1. monoclinic BiAsO$_3$ (space group P2$_1$): r2SCAN electronic part of the relative permittivity at the r²SCAN level 4.91
2. Cu37Ga9Si6 (space group R3m): r²SCAN, for the best-conducting or the mean polarisation (remark: above a zero of ε1 at 0.78 eV that is too damped to count) energy ħω_pl of the lowest plasma resonance (highest-conductivity or mean polarisation) 15.41 eV
3. trigonal CaAs$_2$O$_6$ (space group P$\bar{3}$1m): r2SCAN volume 11.5 Å3/atom
4. cubic ZrOsTe (space group F$\bar{4}$3m): r2SCAN net spin moment 0.00 μ_B/atom
5. monoclinic CsRb$_2$Ag$_2$GaSeS$_3$ (space group P2$_1$/c): r2SCAN shear modulus μ 6 GPa, Young modulus 16 GPa
6. tetragonal RbBa$_2$GeO$_4$F (space group I4/mcm): r2SCAN ε$_∞$ 3.14, frequency of the softest optical mode at the Brillouin-zone center 48 cm-1, ω$_{max}$(Γ) with LO–TO splitting 759 cm-1
7. Fe2Co (space group P4/mmm): r2SCAN largest local moment 2.96 μ_B, saturation magnetization 2.46 T, Fermi-level spin polarization magnitude 41 %, lowest energy among non-FM spin configurations, referenced to FM 257 meV per magnetic atom [experiment: Fe2Co (phase not stated): saturation magnetisation 2.43 T (298 K, saturation induction, approximate composition)]
8. orthorhombic Rb$_4$Pd$_2$PoSe$_2$S (space group Pmm2): vdW-DF3-opt2 net spin moment 0.00 μ_B/atom
9. Sr3SnI2 (space group Immm): r²SCAN+rVV10 net spin moment 0.00 μ_B/atom
10. tetragonal CuGaO$_2$ (space group I$\bar{4}$m2): r²SCAN+U ω$_{max}$(Γ) without LO-TO splitting 712 cm-1, strongest IR peak intensity normalized to the sum of all IR intensities 47 %, integrated intensity of the strongest infrared band 770 km/mol per formula unit, total IR intensity per unit volume 30.31 km/mol per Å³ [experiment: CuGaO2 (rhombohedral delafossite, R-3m): highest zone-centre phonon 729 cm⁻¹ (Raman spectroscopy)]
11. trigonal TlAg$_3$S$_2$ (space group P$\bar{3}$m1): HSE06 calculated direct gap E$_g$^dir 2.21 eV
12. CdSiSb2 (space group I-42d), wavelength: 850, thickness: 800, diameter: 10, bias: 2.8, gap: HSE06, bands: hse06: a photodiode's simulation (drift-diffusion, with HSE06's gap and carriers and r²SCAN+rVV10's spectrum) photodiode f$_{3dB}$ 84.28 GHz, quantum efficiency at a wavelength of 850 nm 92 %, efficiency-bandwidth product 77.61 GHz, photodiode saturation current density 37838.5 A/cm²
13. PrRu4B4 (space group P42/n): r2SCAN (remark: 4f levels left out) calculated band gap 0.00 eV
14. rhombohedral Zn$_2$BeFeSi$_2$O$_8$ (space group R3): r²SCAN+U, at 300 K with vibrations atomic volume at room temperature with phonon contributions (r2SCAN+U) 11.57 Å3/atom
15. tetragonal AgCuZnAlSe$_4$ (space group I$\bar{4}$): r²SCAN+rVV10 E$_{form}$ -0.56 eV per atom
16. Ti3W2O12 (space group Pbcn): Boltzmann equation in r²SCAN relative coherence contribution to the lattice thermal conductivity at room temperature (BTE, r2SCAN) 62.05 %, mode-averaged phonon linewidth normalized by frequency at room temperature with the r2SCAN meta-GGA 6.6 %